First-principles data

orthorhombic NiGe (Pnma)
functional: GGA-PBE
mean atomic volume: 14 Å³ per atom
experimental value: volume = 13.40 Å³/atom (diffraction)

Hf3Zr3N4 (Cm, monoclinic)
functional: GGA-PBEsol
mean atomic volume: 14 Å³ per atom

NaLi3Cl4 (Pm-3m, cubic)
functional: GGA-PBEsol
mean atomic volume: 18 Å³ per atom

Ba2ZrTiO6 (Fm-3m, cubic)
functional: SevenNet-0 (machine-learned potential)
mean atomic volume: 14 Å³ per atom

Ge7C (P-43m)
functional: GGA-PBE
mean atomic volume: 21 Å³ per atom

AlInGa4P3As3 (P1, triclinic)
functional: GGA-PBE
mean atomic volume: 23 Å³ per atom

TiW (Cmmm)
functional: EAM (force field)
mean atomic volume: 17 Å³ per atom

TaNb2Si6 (C222, orthorhombic)
functional: PET-OMat-S (machine-learned potential)
mean atomic volume: 15 Å³ per atom

magnesium cobalt sulfide (MgCo2S4) (Fd-3m, cubic)
functional: GGA-PBEsol
mean atomic volume: 16 Å³ per atom

CuPt-ordered InAlP2 (R3m)
functional: PET-MAD-S 1.6 (machine-learned potential)
mean atomic volume: 23 Å³ per atom

WC-type VN (P-6m2)
functional: GGA-PBE
mean atomic volume: 9 Å³ per atom
experimental value: VN (Fm-3m): volume = 8.82 Å³/atom (293 K, diffraction)

boron nitride (BN) (P-6m2, hexagonal)
functional: rev-vdW-DF2
mean atomic volume: 9 Å³ per atom
experimental value: BN (F-43m): volume = 5.91 Å³/atom (diffraction)

scandium tantalate (ScTaO4) (I-4m2, tetragonal)
functional: WC
mean atomic volume: 13 Å³ per atom

NaNbO3 (R3c)
functional: DFT-LDA
mean atomic volume: 12 Å³ per atom
experimental value: volume = 11.93 Å³/atom (84 K, diffraction)

InScO3 (R3c, rhombohedral)
functional: GGA-PBE
mean atomic volume: 13 Å³ per atom

KRbAu2 (Fm-3m, cubic)
functional: PET-MAD-S 1.6 (machine-learned potential)
mean atomic volume: 32 Å³ per atom

Ti2SiGe (Cmmm, orthorhombic)
functional: GGA-PBEsol
mean atomic volume: 15 Å³ per atom

In2Ga2AlSb5 (C222_1, orthorhombic)
functional: PET-OMat-S (machine-learned potential)
mean atomic volume: 33 Å³ per atom

TaVO5 (P2/m, monoclinic)
functional: PET-OMat-S (machine-learned potential)
mean atomic volume: 13 Å³ per atom
experimental value: TaVO5 (Pnma): volume = 16.19 Å³/atom (diffraction)

AlGa3N4 (Cm, monoclinic)
functional: GGA-PBEsol
mean atomic volume: 11 Å³ per atom

HfZrBr8 (P2, monoclinic)
functional: rev-vdW-DF2
mean atomic volume: 32 Å³ per atom

WMoSe3Te (C2/m)
functional: rev-vdW-DF2
mean atomic volume: 22 Å³ per atom

CsRbCd2F6 (Fm-3m, cubic)
functional: GGA-PBE
mean atomic volume: 19 Å³ per atom

B2 YZn (Pm-3m, cubic)
functional: PW91
mean atomic volume: 22 Å³ per atom
experimental value: volume = 22.56 Å³/atom (diffraction)

hafnium oxide (HfO2) (P2_12_12, orthorhombic)
functional: optB88-vdW
mean atomic volume: 11 Å³ per atom
experimental value: HfO2 (P21/c): volume = 11.53 Å³/atom (diffraction)

SnSiGe2 (P-4m2, tetragonal)
functional: PET-OMat-S (machine-learned potential)
mean atomic volume: 26 Å³ per atom

ZrVH4 (R-3m, rhombohedral)
functional: PET-OMat-S (machine-learned potential)
mean atomic volume: 8 Å³ per atom

TcNi (P4/mmm, tetragonal)
functional: AM05
mean atomic volume: 12 Å³ per atom

PtCoNi2Al4 (P4mm, tetragonal)
functional: GGA-PBE
mean atomic volume: 13 Å³ per atom

Cs3RbBa4I12 (Pm, monoclinic)
functional: GGA-PBEsol
mean atomic volume: 47 Å³ per atom

Ba4S3O (Pm-3m, cubic)
functional: MACE-MPA-0 (machine-learned potential)
mean atomic volume: 31 Å³ per atom

ZnPS3 (C2/m)
functional: r2SCAN+D3(BJ)
mean atomic volume: 20 Å³ per atom